{"formula": "MoW2Se3Te3", "sg": "Cm, monoclinic", "xc": "MS2", "remark": "doubtful: it includes the strain energy of another functional's geometry", "mixing energy relative to MoSeTe and WSeTe in the R3m structure [meV/atom]": -2.017}
{"formula": "Ge3Si", "sg": "R3m, rhombohedral", "xc": "DFT (PBE)", "cell parameter a [Å]": 4.014, "unit-cell edge length c [Å]": 19.66, "theoretical density [g cm⁻³]": 4.465, "mean nearest-neighbour (NN) spacing [Å]": 2.441, "shortest distance between non-H atoms [Å]": 2.424}
{"formula": "zinc-blende gallium phosphide", "case": "(110)-oriented surface, d_slab = 7.7 Å", "xc": "DFT (PBE)", "valence band maximum below the vacuum level [eV]": 5.42, "experiment": "ionisation energy 6.01 eV ((110) face)"}
{"formula": "Ti3NbAl2C2", "sg": "P3m1, trigonal", "case": "neutral Al vacancy (V_{Al}) (next to 6 Al, 3 Nb and 3 Ti), 32-atom simulation cell", "xc": "DFT-LDA", "average nearest-neighbor outward relaxation at the defect site [Å]": -0.003, "maximum atomic displacement in the host lattice [Å]": 0.055}
{"formula": "ZrNbN2", "sg": "P-6m2, hexagonal", "case": "(11-20)-oriented surface, d_slab = 4.6 Å", "xc": "AM05", "density of states N(E) averaged over approximately EF ± 0.2 eV [states/eV per atom]": 0.742}
{"formula": "Y8Cl7F", "case": "2D form", "xc": "DFT (PBE)", "mean nearest-neighbour (NN) spacing [Å]": 2.666, "thickness excluding van der Waals radii [Å]": 6.371, "cell parameter a [Å]": 7.472, "average distance d_avg from Cl to the 3 nearest atoms [Å]": 2.787, "average distance d_avg from F to the 3 nearest atoms [Å]": 2.323}
{"formula": "La3YAl4O12", "sg": "Im-3m, cubic", "xc": "DFT (PBE)", "remark": "doubtful", "harmonic mean of the directional hole effective masses [mₑ]": 0.871}
{"formula": "CsLi2Cl3", "sg": "Cmcm", "case": "(110) surface, 21.9 Å film", "xc": "MS2", "remark": "doubtful: it includes the strain energy of another functional's geometry", "γ_surf [J m⁻²]": 0.09}
{"formula": "CoPd", "sg": "P-6m2, hexagonal", "case": "(11-20)-oriented surface, d_slab = 9.3 Å", "xc": "DFT (PBEsol)", "γ_surf [J m⁻²]": 2.09}
{"formula": "silver sulfide", "sg": "P4_32_12, tetragonal", "case": "(100)-oriented surface, d_slab = 8.9 Å", "xc": "DFT (PBEsol)", "computed band gap [eV]": 0.95, "experiment": "bulk Ag2S (P21/c): band gap 1.14 eV"}
{"formula": "NiCu", "sg": "P-6m2, hexagonal", "case": "(11-20)-oriented surface, d_slab = 7.4 Å", "xc": "DFT (PBEsol)", "density of states N(E) averaged over approximately EF ± 0.2 eV [states/eV per atom]": 1.035, "spin polarization P close to the Fermi level [%]": -59.46, "largest on-site spin moment [μ_B]": 0.536}
{"formula": "Nb2SC MAX phase", "case": "neutral antisite C on the S sublattice (C_{S}), 32-atom simulation cell", "xc": "PW91", "density of states N(E) averaged over approximately EF ± 0.4 eV [states/eV per atom]": 0.411}